Calculated properties

We ran rev-vdW-DF2 on TiVSn2S8 (P2/m) and found that its magnetic moment is 0.05 μB per atom.
When the scandium indium aluminum nitride ScInAlN3 (P3m1) is calculated with DFT-PBEsol, the volume is 13.3 A^3/atom.
When the strontium iridium oxide SrIr2O6 (P-31m) (uniaxial [0001] strain of +2.25%, laterally clamped) is calculated with DFT-r2SCAN, the mean NN distance is 2.036 Å, the shortest center-to-vertex distance in the O coordination polyhedron is 1.970 Å and the distance from oxygen to the furthest atom in its first coordination sphere is 1.970 Å.
We ran mBJ on ordered Sn0.625Ge0.375O (I4mm) (using the Pb5Ge3O8 cell parameters) and found that its calculated VBM–CBM gap is 1.47 eV.
When the Hf-Fe-Co compound HfFeCo4 (F-43m) is calculated with DFT-r2SCAN, the magnetic moment is 1.46 μB per atom.
When ordered Hf0.5Zr0.5Sb0.5P0.5 (P-6m2) is calculated with PET-MAD-S 1.6 (machine-learned potential), the lowest zone-center optical phonon frequency (negative if imaginary) is 82.53 1/cm.
When the manganese palladium phosphide MnPd5P (P4/mmm) is calculated with WC (remark: doubtful: it includes the strain energy of another functional's geometry), the formation energy per atom is -0.40 eV per atom.
As measured, unstrained LiIO3 (P63) has a static permittivity of 6.6 (for longitudinal-wave transducer element). We ran DFT-PBEsol on α-lithium iodate (uniaxial [0001] strain of -1%) and found that its ε(0) is 9.0.
We ran MS-B86bl on the Mn-Ir-Co-Al compound MnIrCoAl (P4/nmm) (remark: doubtful: it includes the strain energy of another functional's geometry) and found that its formation energy per atom is -0.52 eV per atom.
When TiScO3 (Pm-3m) is calculated with SCAN, the DOS within ~0.2 eV of EF is 0.567 states/eV per atom.
In experiments on unstrained C9H5N (P-1), the volume is 11.28 Å³/atom (120 K, diffraction). When C9H5N (P-1) (ε_biax = -0.75% in the (001) plane) is calculated with rVV10, the volume is 10.7 A^3/atom.
We ran HSE06+D3 on the lanthanum tin chloride La2SnCl2 (R-3m) and found that its calculated VBM–CBM gap is 0.46 eV.